Computed values

Within a hybrid's calculation of manganese's light (HSE06 ΔSCF on r²SCAN+U's structure, scaled to measurement), ordered Mg$_{0.75}$Cd$_{0.25}$S (P$\bar{4}$3m, No. 215) is found to have an energy of Mn²⁺'s emission of 2.187 eV.
Within r²SCAN+rVV10, HgSb$_{2}$ (01$\bar{1}$1) (P$\bar{3}$m1, No. 164) (remark: perhaps lowered by a distortion) is found to have a surface energy of 0.43 J/m2.
WNi (11$\bar{1}$) (P2$_{1}$/m, No. 11) (spin-restricted) was studied in r2SCAN, where its surface energy equals 2.97 J/m2.
Sc$_{2}$RuGeSi (C2/m, No. 12) was studied in r²SCAN+rVV10, where its volume equals 17.3 Å³/atom.
Within r2SCAN, C14 HfFe2 (P63/mmc) is found to have a volume of 14.5 Å³/atom.
Ca$_{5}$Si$_{2}$N$_{6}$ (C2/c, No. 15) was studied in the study of doping limits (r²SCAN+rVV10, against HSE06's band edges), where its n-type doping limit below the conduction-band bottom equals 0.03 eV, its p-type doping limit above the valence-band top equals 0.16 eV and its higher doping limit equals 0.16 eV.
A neutral vacant Ni site in CaNiIr (Imma, No. 74) (Ni-rich regime) was studied in r2SCAN, where its formation energy equals 1.34 eV.
Within r2SCAN, a neutral vacant N site in Ga$_{3}$SiCN$_{3}$ (P3m1, No. 156) is found to have a change of the net moment by a vacancy of 1 μB.
NaAgO (I4/mmm, No. 139) was studied in HSE06, where its volume equals 17.4 Å³/atom. Experimentally, NaAgO (I4/mmm) has a volume of 17.43 Å³/atom (diffraction).
The (10-14) surface of Sc4HfN4 (R-3m) was studied in LDA, where its work function equals 2.82 eV.
SrAu$_{2}$Al$_{5}$ (001) (Immm, No. 71) was studied in r2SCAN, where its surface energy equals 1.09 J/m2.
Within r²SCAN+rVV10, without spin-orbit coupling, averaged at 300 K, over all directions, LiGeSbSe$_{3}$ (P3m1, No. 156) is found to have a mean hole mass of 0.60 mₑ.
Ni$_{2}$V$_{4}$O$_{9}$ (P$\bar{1}$, No. 2) was studied in HSE06 (remark: the magnetic order is undecided), where its largest atomic moment equals 1.68 μB, its magnetisation equals 0.16 T and its lead of parallel spins over the best other order equals -21 meV per magnetic atom.
Within r2SCAN, Li$_{3}$MgAg$_{6}$ (103) (P4mm, No. 99) is found to have a surface energy of 0.84 J/m2.
Within RPBE, In$_{2}$Bi (0001) (P6$_{3}$/mmc, No. 194) is found to have a surface energy of 0.20 J/m2.
Lu$_{2}$MoO$_{6}$ (C2/c, No. 15) (gap: HSE06, wavelength: 589, thickness: 500) was studied in r²SCAN with independent particles and HSE06's gap, where absorption reaches 1 per μm (remark: 0.59 eV above the gap), where its photon energy at which absorption reaches 1 per μm equals 3.78 eV.